compound & space group & case & observed & functional & remark & result \\
\hline
Ga1 Ni1 V6 & #200 & 1/1 SL & - & DFT (PBEsol) & - & net moment 0.17 μB per atom \\
Ir2 La1 Y1 Zn1 & #59 & 2/2 SL & - & DFT (PBEsol) & - & volume 20.4 Å³ per atom \\
AlInSe2 & Pmmm & 3 + 3 superlattice & - & MS-B86bl & - & volume 24.3 Å³ per atom \\
In1 Pd3 & #221 & - & In1 Pd3 (I4/mmm): formation enthalpy -212.6 kJ/mol (powder, 320 K, liquid-tin solution calorimetry) & DFT-LDA & doubtful: it includes the strain energy of another functional's geometry & energy of formation -0.43 eV per atom \\
Co1 Cu1 Ti1 W1 & #6 & - & - & BEEF-vdW & doubtful: it includes the strain energy of another functional's geometry & energy of formation 0.06 eV per atom \\
B1 Pd1 Pt1 & #31 & 1/1 SL & - & DFT (PBEsol) & - & volume 12.7 Å³ per atom \\
Al2 Co3 Fe1 & #123 & - & - & DFT-LDA & - & density of states within about 0.4 eV of the Fermi level 0.595 states/eV per atom; spin polarisation near the Fermi level -21.30 %; largest spin moment on one atom 2.777 μB \\
Al1 Co1 Ru1 Ta1 & #216 & - & - & MACE-MPA-0 (machine-learned potential) & - & Poisson's ratio (Hill average) 0.342; longitudinal speed of sound in a polycrystal 5.771 km/s; transverse speed of sound in a polycrystal 2.830 km/s; elastic Debye temperature 392.8 K \\
Ir1 Pt1 W2 & #25 & 1/1 SL & - & RPA@r2SCAN & - & energy of formation -0.29 eV per atom \\
Ba2 Bi1 O1 Sb1 Sr2 & #8 & 2/2 SL & - & hybrid DFT (HSE06) & - & density 5.505 g/cm³; mean distance to the nearest neighbour 2.943 Å; lattice constant a 18.30 Å; lattice constant b 7.230 Å; lattice constant c 7.262 Å; β of the conventional cell 90.02 ° \\
Cs2MoI3Br3 & P3m1 & 1 + 1 superlattice & - & DFT (r2SCAN) & - & density of states within about 0.4 eV of the Fermi level 0.456 states/eV per atom; spin polarisation near the Fermi level 82.91 %; largest spin moment on one atom 1.882 μB \\
Pd1 Pt1 Se4 & #29 & 2/2 SL & - & WC & doubtful: it includes the strain energy of another functional's geometry & energy of formation -0.25 eV per atom \\